Computed values

1. AgCrO2 (space group C2/m): SevenNet-l3i5 (machine-learned potential) (remark: doubtful) volume per atom 12.7 Å³/atom; vs observed: AgCrO2 (R-3m): volume 11.90 Å³/atom (diffraction)
2. rock-salt InN (space group Fm-3m), +1.6% biaxial strain in the (001) plane: MACE-MPA-0 (machine-learned potential) volume per atom 13.2 Å³/atom; vs observed: unstrained InN (P63mc): volume 15.39 Å³/atom (diffraction)
3. orthorhombic tridymite (SiO2) (space group C2221): Tersoff (force field) volume per atom 15.7 Å³/atom; vs observed: volume 15.08 Å³/atom (diffraction)
4. ScLuO3 (space group R3): GGA-PBE volume per atom 12.9 Å³/atom